MACE-MPA-0 (machine-learned potential) gives InLuGe2O7 (C2/m, no. 12) a bulk modulus B0 of 125 GPa. r2SCAN gives Cr2Ir (Cmcm, no. 63) (+3% (001) biaxial strain, out-of-plane dimension fixed) a mean biaxial stress (tension positive) of 15.45 GPa. rSCAN gives cubic Laves phase Mg2Gd a net magnetization of 2.84 μ_B/atom. HSE06 gives Mg2Hg2ZnSe5 (R3m, no. 160) a volume of 26.9 Å^3/atom. TPSS predicts that W2Co3Al (P4/mmm, no. 123) (constrained to the Ti2Co3Al lattice) has an average DOS within approximately ±0.2 eV of the Fermi level of 0.762 states/eV per atom, a spin polarization P close to the Fermi level of -9.40 % and a largest atomic spin magnetic moment of 1.577 Bohr magnetons. r2SCAN predicts that Mn6B2Si (Immm, no. 71) has an average DOS within approximately ±0.4 eV of the Fermi level of 1.031 states/eV per atom. PBEsol gives Cs2NaCrF6 (Fm-3m, no. 225) a volume of 16.2 Å^3/atom. When Cs2NaCrF6 (R-3m) is measured, the volume is 17.06 Å³/atom (diffraction). WC predicts that CuAl2O4 (Fd-3m) (+1% uniaxial strain along [001]) has a net magnetization of 0.14 μ_B/atom. PBEsol gives MgZnW2O8 (P2, no. 3) a total (electronic + ionic) dielectric constant of 16.0. PBEsol gives CaBiAsO6 (P312) a calculated lowest direct bandgap of 1.971 eV. mBJ gives Mg2Hg2S3Se (R3m) a calculated band gap Eg of 1.44 eV. LAK predicts that HfTiS4 (C2/m, no. 12) (remark: doubtful: it includes the strain energy of another functional's geometry) has an E_f of -1.66 eV per atom.